Calculated properties

1. pyrochlore gadolinium stannate: HSE06, on the structure from r2SCAN HSE06 electronic dielectric constant 3.94
2. Ca2O8Ti3 in C2/m, No. 12: HSE06, on the structure from r2SCAN HSE06 electronic dielectric constant 4.07
3. B2KNbO6 in Pmn21, No. 31: HSE06, on the structure from PBE0 HSE06 electronic dielectric constant 2.93
4. AsKO7P2 in C2, No. 5: HSE06, on the structure from r2SCAN HSE06 electronic dielectric constant 2.61
5. NO5Ta2Y in Pc, No. 7: HSE06, on the structure from HSEsol HSE06 electronic dielectric constant 4.98
6. La2O11Ti4 in P63/m, No. 176: HSE06, on the structure from r2SCAN HSE06 electronic dielectric constant 5.54
7. O14SeSi4Sm8Te5 in I41/amd, No. 141: HSE06, on the structure from r2SCANh HSE06 electronic dielectric constant 5.79
8. lutetium tungstate (Lu2W3O12) in Pba2, No. 32: HSE06, on the structure from r2SCANh HSE06 electronic dielectric constant 3.05
9. BiFe2GdO6 in Pmc21, No. 26: HSE06, on the structure from r2SCAN HSE06 electronic dielectric constant 5.92
10. antimony phosphide (SbP) in Cmc21, No. 36: HSE06, on the structure from r2SCAN+D4 HSE06 electronic dielectric constant 15.90
11. beta-SnSe in Cmcm: HSE06, on the structure from rev-vdW-DF2 HSE06 electronic dielectric constant 20.71; vs measured: SnSe (Pnma): electronic permittivity 16 (single crystal, along c, 295 K, far-infrared reflectance)
12. Mg4SSe3 in R3m, No. 160: HSE06, on the structure from r2SCAN+rVV10 HSE06 electronic dielectric constant 5.69
13. boron nitride (BN) in Pm-3n, No. 223: HSE06, on the structure from r2SCAN HSE06 electronic dielectric constant 2.63; vs measured: BN (phase not stated): electronic permittivity 4.5
14. MgGeTe2 in R-3m: HSE06, on the structure from r2SCAN+rVV10 HSE06 electronic dielectric constant 15.69
15. CrO6TiV in Pc, No. 7: HSE06, on the structure from r2SCAN+U HSE06 electronic dielectric constant 6.38
16. manganese dioxide (MnO2) in Pbcn, No. 60: HSE06, on the structure from r2SCAN+U HSE06 electronic dielectric constant 8.52
17. AsBO3 in P212121, No. 19: HSE06, on the structure from r2SCAN HSE06 electronic dielectric constant 2.77
18. iron aluminate (FeAl2O4) in I41/amd, No. 141: HSE06, on the structure from r2SCAN+U HSE06 electronic dielectric constant 3.33
19. CuN2Nb in R-3m, No. 166: HSE06, on the structure from r2SCAN HSE06 electronic dielectric constant 11.92
20. HfNNbOS2 in P21, No. 4: HSE06, on the structure from r2SCAN+rVV10 HSE06 electronic dielectric constant 8.65
21. FK5O27V10 in Pm, No. 6: HSE06, on the structure from r2SCAN HSE06 electronic dielectric constant 3.57
22. TiSnO4 in Pbca: HSE06, on the structure from r2SCAN HSE06 electronic dielectric constant 4.67
23. Ca2MgSiF2 in P63/mmc: HSE06, on the structure from r2SCAN HSE06 electronic dielectric constant 6.05
24. SrB2O4 in Pbcn: HSE06, on the structure from r2SCAN HSE06 electronic dielectric constant 2.58